Simulation summary

[r2SCAN] UCoP₂ in P4/nmm, tetragonal, +3% uniaxial strain along [001]: magnetic moment = 0.66 μB/atom
[r2SCAN] Sr₂HgGe in Pm3̄m, cubic (remark: doubtful): reflectance at 589 nm = 48.64 %, refractive index at 589 nm = 1.808, extinction coefficient at 589 nm = 2.489, extinction coefficient at 193 nm = 1.437
[r2SCAN] Nb2C in Pnnm: density = 7.823 g/cm³, mean distance to the nearest neighbour = 2.170 Å, lattice constant a = 4.936 Å, lattice constant b = 5.529 Å, lattice constant c = 3.077 Å, mean distance from the Nb site to its 3 nearest neighbours = 2.199 Å [experimental value: Nb2C (Fe2N type, P63/mmc): density 7800 kg/m³]
[PBEsol] La₂MnZnAs₂S₂ in P4̄m2, tetragonal: magnetic moment = 0.00 μB/atom
[HSE06] ordered ScSb₀.₅As₀.₂₅P₀.₂₅ in P3̄m1, trigonal: volume = 22.4 Å³/atom
[PBEsol] Al₂GeSe in I4̄2d, tetragonal, -0.8% biaxial strain in the (001) plane: calculated smallest direct gap = 1.305 eV
[PBEsol] CoPt₇ in Fm3̄m, cubic: bulk modulus = 277 GPa
[r2SCAN] ordered Mg₀.₂₅Hg₀.₅Zn₀.₂₅Te in Pmm2, orthorhombic, -3% uniaxial strain along [001], other dimensions held: electron effective mass = 0.08 m_e
[PBEsol] wurtzite ZnTe, +2% uniaxial strain along [11-20], other dimensions held: calculated smallest direct gap = 1.197 eV [experimental value: ZnTe (P63mc): band gap 2.3 eV (nanostructure, micro-photoluminescence of single nanowires at room temperature)]
[PET-MAD-S 1.6+D3(BJ) (machine-learned potential)] La₂NiCdO₆ in R3, rhombohedral, R3 order with 43% unlike pairs: transverse speed of sound in a polycrystal = 2.393 km/s, elastic Debye temperature = 343.5 K
[HSEsol] Ca₃Al₂In₄ in C2/m, monoclinic: density of states within about 0.2 eV of the Fermi level = 0.315 states/eV per atom
[MACE-MPA-0 (machine-learned potential)] Cu₂CdO₄ in I4₁/a, tetragonal: formation energy = -0.82 eV/atom